Crystal  Symmetry  System  Theory  Remark  Result  expt.
stibnite-type bismuth trisulfide  -  -  PBE0  -  cell volume per atom 26.1 Å^3/atom  volume 25.36 Å³/atom (diffraction)
EuCdGeSe4  Ama2  -  r2SCAN0  in its own antiferromagnetic order  net magnetization 0.00 Bohr magnetons per atom  -
AgNbO3  Pbcm  -  r2SCAN+D3  -  heat of formation -2.08 eV atom⁻¹  -
zinc-blende cadmium(II) telluride  F-43m  -  revPBE  -  maximum phonon frequency at Γ with the non-analytical term correction 149 cm-1; wavenumber of the LO mode at the zone centre 149 cm-1  zone-centre LO phonon 171 cm⁻¹ (bulk, unstrained, Raman)
TlHgCl3  Pnma  -  HSE06+D3  D3 may have made this false  unit-cell edge length a 9.125 Å; lattice parameter b 4.304 Å; c 14.132 Å  a = 9.16, b = 4.355, c = 14.04 Å (powder X-ray diffraction, on the paper's own axes)
mercury thiochromite (HgCr2S4)  Fd-3m  -  BLYP  -  Cr spin magnetic moment ms 2.76 μ_B  ordered moment 2.71 μB (for Cr, 4.2 K)
LaCoGe3  I4mm  -  r2SCANh  -  net magnetization 0.00 Bohr magnetons per atom  -
hexagonal Pd2Ge  P-62m  -  PBE  -  net magnetization 0.00 Bohr magnetons per atom  -
CrF2  P21/c  -  r2SCANh  -  computed band-gap energy 3.15 eV  -
RuO2  Pa-3  -  r2SCAN+rVV10  -  elastic tensor component C33 459 GPa; elastic tensor component C44 178 GPa; elastic tensor component C66 178 GPa  C44 144 GPa (cubic Pa-3, Brillouin scattering)
tellurium(IV) chloride (TeCl4)  C2/c  -  vdW-DF3-opt2  -  cell volume per atom 28.8 Å^3/atom  volume 30.23 Å³/atom (diffraction)
cubanite (CuFe2S3)  -  -  RPBE  in its own antiferromagnetic order  net magnetization 0.00 Bohr magnetons per atom  -
K2EuSiSe5  P21/c  -  BLYP  -  unit-cell edge length a 12.159 Å; lattice parameter b 10.306 Å; c 9.258 Å; lattice angle β 91.11 degrees  -
fcc platinum  -  -  revPBE+D3  -  K0 290 GPa  bulk modulus 282.7 GPa (298 K)
tricobalt tetraoxide (Co3O4)  Fd-3m  -  RPBE  the highest of several  wavenumber of the LO mode at the zone centre 570 cm-1  -
alpha-copper indium selenide  -  -  r2SCAN+D3  -  computed Eg (direct) 0.08 eV  band gap 1.01 eV
mullite-type BiMn2O5  -  -  PBE+D3  in its own antiferromagnetic order  net magnetization 0.00 Bohr magnetons per atom  -
NaNO2  Imm2  -  rVV10  -  heat of formation -0.98 eV atom⁻¹  formation enthalpy -0.93125 eV/atom (body-centered orthorhombic)
EuCd2P2  P-3m1  -  HSE06+D3  -  unit-cell edge length a 4.270 Å; c 7.024 Å  a = 4.324, c = 7.179 Å (powder X-ray diffraction)
zinc-blende indium(III) phosphide  -  -  vdW-DF-cx  -  elastic tensor component C33 91.6 GPa; elastic tensor component C44 41.6 GPa; elastic tensor component C66 41.6 GPa  C44 45.6 GPa (298 K)
Lu5Ge3  P63/mcm  -  MACE-MPA-0 (a learned potential that was trained on PBE), at its own relaxed structure and not DFT's  -  cell volume per atom 23.5 Å^3/atom  -
Rb4Ge(P2Se6)2  Pca21  geometry: r2SCAN-rVV10  G0W0 and the Bethe-Salpeter equation, for the lowest exciton, which may be dark or indirect  -  computed optical gap 2.31 eV  Rb4Ge(P2Se6)2 (orthorhombic): band gap 2.0 eV
MgCu2 Laves phase  -  -  MS2  -  cell volume per atom 13.9 Å^3/atom  volume 14.42 Å³/atom (diffraction)
galena (lead sulphide)  -  -  HSE06  -  heat of formation -0.56 eV atom⁻¹  formation enthalpy -100 kJ/mol, or -0.518 eV/atom (298 K)
CoF2  P42/mnm  -  HSE06  -  computed Eg (direct) 5.05 eV  -
C54 titanium disilicide  -  -  revPBE  -  cell volume per atom 14.4 Å^3/atom  volume 14.14 Å³/atom (diffraction)
TbMnO3  Pnma  -  r²SCAN  the highest of several in any direction; with HSE06's ε∞  wavenumber of the LO mode at the zone centre 730 cm-1  -
Ag2MoO4  Fd-3m  -  HSE06+D3  D3 may have made this false; the highest polar mode's  νTO(Γ) 815 cm-1  -
delafossite copper(I) aluminate  R-3m  -  revPBE  -  cell volume per atom 10.5 Å^3/atom  volume 10.04 Å³/atom (diffraction)
α-chromium metal  -  -  HSEsol  -  unit-cell edge length a 3.004 Å  a = 2.89 Å (α, bcc, Pd-containing alloy, lattice constant unchanged from pure Cr)
dwornikite (NiSO4·H2O)  -  -  vdW-DF2  in its own antiferromagnetic order  net magnetization 0.00 Bohr magnetons per atom  -
ErPdSb  F-43m  -  vdW-DF-cx  -  K0 103 GPa  -